DFT results

With GGA-PBEsol, we obtain for tetragonal Ga2Hg2Y [I4/mmm, no. 139] a mean atomic volume of 21.4 Å³ per atom. With PET-OMAD-S (machine-learned potential), we obtain for trigonal GeSi5 [P-3m1, no. 164] a mean atomic volume of 20.4 Å³ per atom. With LDA, we obtain for rhombohedral Sb4S3 [R-3m, no. 166] a mean atomic volume of 24.9 Å³ per atom. Calculations on TiMoNiSi3 [Amm2] with MACE-MPA-0 (machine-learned potential) yield a mean atomic volume of 13.5 Å³ per atom. Calculations on tetragonal GaInCuAgSe4 [I-4, no. 82] (+3% biaxial strain in the (100) plane) with PET-OMat-S (machine-learned potential) yield a mean atomic volume of 26.1 Å³ per atom. With r²SCAN, we obtain for rhombohedral W2ZnY2Pb2O12 [R-3, no. 148] (+0.5% biaxial strain in the (0001) plane) a mean atomic volume of 12.7 Å³ per atom. With HSE06+D3, we obtain for trigonal MoCl6 [P-31m, no. 162] (at 0.5 GPa) a mean atomic volume of 25.6 Å³ per atom. With optB88-vdW, we obtain for α-WLa2O6 (-1.5% biaxial strain in the (001) plane) a mean atomic volume of 15.0 Å³ per atom. Experimentally, unstrained WLa2O6 (Pmn21) has a volume of 15.04 Å³/atom (298 K, diffraction).